Task: estimate the r2SCAN+D3(BJ) result for monoclinic scandium tantalate (#15) ((001) in-plane biaxial strain of -1.2%).
Answer: theoretical smallest valence-to-conduction band gap at the same k-point 4.461 eV

Task: estimate the r2SCAN+rVV10 result for monoclinic monocalcium aluminate (#11) ((001) in-plane biaxial strain of +1.6%).
Answer: theoretical smallest valence-to-conduction band gap at the same k-point 5.795 eV

Task: estimate the r2SCANh+SOC result for monoclinic CdCa2IBr5 (#8) (under uniaxial strain of +1.2% in the [010] direction).
Answer: theoretical smallest valence-to-conduction band gap at the same k-point 3.841 eV

Q: What does PBEsol give for tetragonal Na2Cs2SeTe (#99)?
A: The theoretical smallest valence-to-conduction band gap at the same k-point is 2.076 eV.

Task: estimate the HSE06 result for rhombohedral Sc2MgSiO6 (#148).
Answer: theoretical smallest valence-to-conduction band gap at the same k-point 6.647 eV

Q: What does HSE06+D3(BJ) give for trigonal SnHfS4 (#156)?
A: The theoretical smallest valence-to-conduction band gap at the same k-point is 2.656 eV.

Q: What does PBEsol give for LiO (P42/mnm) (at 6 GPa)?
A: The theoretical smallest valence-to-conduction band gap at the same k-point is 3.546 eV.
As measured, LiO (P63/mmc) at ambient pressure has an optical gap of 3.0 eV (powder, 295 K, UV/Vis diffuse reflectance).

Q: What does LDA give for rhombohedral Zn4CdTe5 (#160)?
A: The theoretical smallest valence-to-conduction band gap at the same k-point is 0.697 eV.